DFT results

formula & symmetry & case & functional & volume per atom [Å³/atom] & expt. \\
\hline
Mg4CdS3Se2 & R3m & - & PET-MAD-S 1.6 (machine-learned potential) & 19 & - \\
TiW3S7Te & #156 & - & HSE06+D3(BJ) & 18 & - \\
Co8Pd3 & #12 & - & PBEsol & 12 & - \\
Fe2In3 & P-3m1 & -1% biaxial strain in the (0001) plane & r2SCAN & 19 & - \\
In2Ga3Al2N7 & #160 & - & r2SCAN & 12 & - \\
Cs2LiLuI6 & #123 & ordering with P4/mmm symmetry, 67% of pairs unlike & PBEsol & 41 & - \\
RuO4 & #15 & at 6 gigapascals & HSE06+D3 & 13 & - \\
Ca8Te3SeCl8 & C2/m & - & PBEsol & 27 & - \\
CsKCd2As2 & P3m1 & - & r2SCAN & 36 & - \\
MgFeSn2O6 & #146 & - & PBEsol & 11 & - \\
RuAl2 & #139 & uniaxial strain ε = +1% along [110] & r2SCAN & 14 & - \\
A15 Ti3Ir & Pm-3n & +1.5% uniaxial strain along [110] & HSE06 & 16 & unstrained Ti3Ir (Pm-3n): volume = 15.64 Å³/atom (diffraction) \\
C8H6N2O2S4 & P-1 & - & optB88-vdW & 12 & volume = 12.81 Å³/atom (298 K, diffraction) \\
ScAg5As & #123 & biaxial ε_∥ = +1%, (001) plane & SevenNet-l3i5 (machine-learned potential) & 20 & - \\
ZrW2VSi4 & #12 & - & PBEsol & 15 & - \\
In4AsSb3 & Amm2 & - & r2SCAN & 34 & - \\
W2IrRh3Al2 & #38 & - & r2SCAN & 14 & - \\
Cu2CrSe4 & #121 & uniaxial strain ε = -1% along [001] & rev-vdW-DF2 & 22 & - \\
AgCu4AuSn2 & #25 & - & PET-OMat-S (machine-learned potential) & 16 & - \\
BaRuN3 & #12 & - & PET-OMAD-S (machine-learned potential) & 19 & - \\
Y4HfGe3O14 & #166 & - & r2SCAN & 12 & - \\
CaTl2Bi2 & #194 & - & r2SCAN & 37 & - \\
Hf3MoN3 & R3m & at 3 GPa & PET-MAD-S 1.6 (machine-learned potential) & 12 & - \\
ZrSnS2Se2 & #8 & - & HSE06+D3(BJ) & 23 & - \\
AgPd2Zn & #225 & I4/mmm before relaxation & optB88-vdW & 16 & - \\
Cu2Bi2TiO4SeS & #63 & - & MACE-MPA-0 (machine-learned potential) & 15 & - \\
Cu2Al2SiGeSe8 & #5 & - & PBEsol & 23 & - \\
CuFeBr2I2 & #1 & biaxial ε_∥ = +2%, (010) plane & PBEsol & 32 & - \\
Hf5TaAg2 & #115 & uniaxial strain ε = -1.2% along [001] & PBEsol & 19 & - \\
Gd2S3-type Y2O3 & #62 & at 2.5 gigapascals & PBEsol & 12 & Y2O3 (Ia-3) at ambient pressure: volume = 14.81 Å³/atom (diffraction) \\
CuInSe2 & #65 & ordering with P2/m symmetry, 67% of pairs unlike & PBEsol & 21 & CuInSe2 (I-42d): volume = 24.29 Å³/atom (diffraction) \\
CePtSi & P63/mmc & - & r2SCAN & 21 & - \\